First-principles data

rVV10 predicts that C9H5N in P-1 (pressure: 1.5 GPa) has a volume of 10 Å³ per atom. In the lab, C9H5N (P-1) at ambient pressure shows a volume of 11.57 Å³/atom (173 K, diffraction). PBEsol predicts that Na2TiN2 in P-3m1 has a volume of 15 Å³ per atom. r²SCAN gives the palladium silver selenide PdAg2Se in Cmcm (-2.25% (001) biaxial strain) a volume of 18 Å³ per atom. EAM (force field) predicts that Ni3Ag2PtCu9 intermetallic in Cm has a volume of 13 Å³ per atom.